Simulation summary

Task: estimate the r²SCAN result for MnYLi2Se4 (P2/m).
Answer: Bader volume averaged over Li sites 3.9 Å3, Bader volume averaged over Y sites 14.5 Å3, Bader volume averaged over Mn sites 12.0 Å3 and Bader volume averaged over Se sites 33.7 Å3

Task: estimate the r²SCAN shifted to the HSE06 gap+SOC result for MgBi2Se4 (R-3m).
Answer: ordinary-ray index of refraction at a wavelength of 589 nm 4.34 and index of refraction along c at a wavelength of 589 nm 4.55

Task: estimate the r²SCAN result for Zn2RuY8 (C2/m).
Answer: ruthenium electric field gradient (Vzz) -5.57 ×10²¹ V/m², asymmetry parameter of the electric field gradient at Ru 0.86, absolute value of the nuclear quadrupole coupling constant of ruthenium 62.0 MHz, position of the highest-frequency peak in the ruthenium NQR spectrum 16.8 MHz, zinc electric field gradient (Vzz) -4.03 ×10²¹ V/m² and asymmetry parameter of the electric field gradient at Zn 0.52

Task: estimate the r²SCAN result for ZnMgCa3 (Cmcm).
Answer: 450 nm reflectance 47 %, 550 nm reflectance 56 %, 633 nm reflectance 76 % and 650 nm reflectance 76 %

Q: What does r²SCAN give for Y2CSb (P6_3/mmc)?
A: The Y 4d projected DOS at the Fermi level (states/eV per Y atom) is 0.30, the C 2p projected DOS at the Fermi level (states/eV per C atom) is 0.023, the Sb 5s projected DOS at the Fermi level (states/eV per Sb atom) is 0.009 and the Sb 5p projected DOS at the Fermi level (states/eV per Sb atom) is 0.44.

Q: What does r²SCAN+rVV10 give for CrFeSe4 (C2/m)?
A: The logarithmic volume derivative of the magnetic moment is 0.35 and the modulus of hydrostatic compression is 34.0 GPa.

Task: estimate the r²SCAN+U+rVV10 result for PtMn3O8 (R-3m).
Answer: manganese electric field gradient (Vzz) 2.11 ×10²¹ V/m², asymmetry parameter of the electric field gradient at Mn 0.37, absolute value of the nuclear quadrupole coupling constant of manganese 16.9 MHz and position of the highest-frequency peak in the manganese NQR spectrum 4.94 MHz

When InHg (R-3m) is measured, the volume is 24.34 Å³/atom (diffraction).
Q: What does r²SCAN give for InHg (R-3m)?
A: The mean atomic volume is 25.8 Å3/atom.

Q: What does r²SCAN give for Ga8In3Ba3 (Immm)?
A: The smallest gallium–gallium separation d_min is 2.69 angstrom, the In–Ga nearest-neighbor distance is 2.87 angstrom, the smallest indium–indium separation d_min is 3.22 angstrom and the Ba–Ga nearest-neighbor distance is 3.39 angstrom.

Q: What does r²SCAN+rVV10 give for C6H8BaN6O8 (P-1)?
A: The Bader volume averaged over Ba sites is 23.9 Å3, the Bader volume averaged over C sites is 3.9 Å3, the Bader volume averaged over O sites is 16.6 Å3, the Bader volume averaged over N sites is 13.3 Å3 and the Bader volume averaged over H sites is 2.1 Å3.

Q: What does r²SCAN give for Al4PtCeGe2 (R-3m)?
A: The Bader volume averaged over Ce sites is 22.2 Å3, the Bader volume averaged over Pt sites is 39.9 Å3, the Bader volume averaged over Al sites is 8.0 Å3 and the Bader volume averaged over Ge sites is 33.8 Å3.

Q: What does HSE give for PuBi2SrO8 (Cmmm)?
A: The computed energy gap is 0.00 eV.

Q: What does r²SCAN+rVV10 give for TbAg3(CN)6·3H2O (P63/mcm)?
A: The absolute value of the nuclear quadrupole coupling constant of oxygen is 9.55 MHz, the position of the highest-frequency peak in the oxygen NQR spectrum is 2.67 MHz, the nitrogen electric field gradient (Vzz) is -7.16 ×10²¹ V/m², the asymmetry parameter of the electric field gradient at N is 0.06, the absolute value of the nuclear quadrupole coupling constant of nitrogen is 3.54 MHz and the position of the highest-frequency peak in the nitrogen NQR spectrum is 2.71 MHz.

Q: What does r²SCAN give for Cs2BaO4 (I-42d)?
A: The me* in the ab plane is 4.7 m_0 and the electron effective mass me* along the c direction is 1.2 m_0.

Q: What does r²SCAN give for Y8SiSe3S4 (R-3m)?
A: The ε″ (interband, 3 eV) is 4.2 and the ε″ (interband, 5 eV) is 5.2.

Task: estimate the r²SCAN shifted to the HSE06 gap result for IrRb4O5 (I4).
Answer: long-wavelength refractive index 1.93, electronic part of the relative permittivity (εel) 3.73, refractive index n (λ = 589 nm) 2.07, optical anisotropy Δn in the long-wavelength limit 0.215, double refraction for 589 nm light 0.319 and optical absorption edge at 1 μm⁻¹ (direct transitions only) 2.44 eV